{"formula": "β-germanium tetrabromide", "case": "external pressure of 1 GPa", "xc": "r²SCAN+D3(BJ)", "volume [Å³/atom]": 31, "experiment": "GeBr4 (P21/c) at ambient pressure: volume 34.68 Å³/atom (93 K, diffraction)"}
{"formula": "ordered AlP0.5As0.5", "sg": "No. 160", "case": "external pressure of 8 GPa", "xc": "DFT-LDA", "volume [Å³/atom]": 20}
{"formula": "dinickel germanide", "sg": "No. 194", "xc": "revPBE", "volume [Å³/atom]": 12}
{"formula": "half-Heusler ErNiSb", "sg": "F-43m", "xc": "PET-OMat-S (machine-learned potential)", "volume [Å³/atom]": 21, "experiment": "volume 20.55 Å³/atom (diffraction)"}
{"formula": "hexagonal gallium phosphide", "xc": "revPBE+D3(BJ)", "volume [Å³/atom]": 20, "experiment": "GaP (F-43m): volume 20.24 Å³/atom (diffraction)"}
{"formula": "Sr2HfSnO6", "sg": "No. 83", "case": "biaxial ε_∥ = +1%, (001) plane", "xc": "DFT-LDA", "volume [Å³/atom]": 13}
{"formula": "CuZn", "sg": "R-3m", "xc": "PET-OMAD-S (machine-learned potential)", "volume [Å³/atom]": 12, "experiment": "CuZn (Pm-3m): volume 12.77 Å³/atom (diffraction)"}
{"formula": "MoSi7C8", "sg": "R3m", "case": "-0.5% uniaxial strain along [0001]", "xc": "r2SCAN meta-GGA", "volume [Å³/atom]": 11}
{"formula": "CaMnBi2", "sg": "No. 119", "xc": "DFT (PBEsol)", "volume [Å³/atom]": 26, "experiment": "CaMnBi2 (P4/nmm): volume 28.05 Å³/atom (diffraction)"}
{"formula": "CuSnF6", "sg": "No. 148", "xc": "SevenNet-l3i5 (machine-learned potential)", "volume [Å³/atom]": 14, "experiment": "volume 13.12 Å³/atom (diffraction)"}
{"formula": "Ti8CN3", "sg": "P2/m", "xc": "r2SCAN meta-GGA", "volume [Å³/atom]": 13}
{"formula": "wurtzite CdTe", "sg": "P63mc", "xc": "RPBE", "volume [Å³/atom]": 38, "experiment": "CdTe (F-43m): volume 34.01 Å³/atom (diffraction)"}
{"formula": "zinc tin nitride", "sg": "No. 187", "xc": "vdW-DF-cx", "volume [Å³/atom]": 15}
{"formula": "α-Ti", "sg": "P63/mmc", "xc": "MS2", "volume [Å³/atom]": 17, "experiment": "volume 17.64 Å³/atom (diffraction)"}
{"formula": "dhcp aluminum", "case": "external pressure of 1.5 GPa", "xc": "rSCAN", "volume [Å³/atom]": 16, "experiment": "Al (Fm-3m) at ambient pressure: volume 16.41 Å³/atom (diffraction)"}
{"formula": "α-boron", "xc": "PET-MAD-S 1.6 (machine-learned potential)", "volume [Å³/atom]": 7, "experiment": "volume 7.32 Å³/atom (diffraction)"}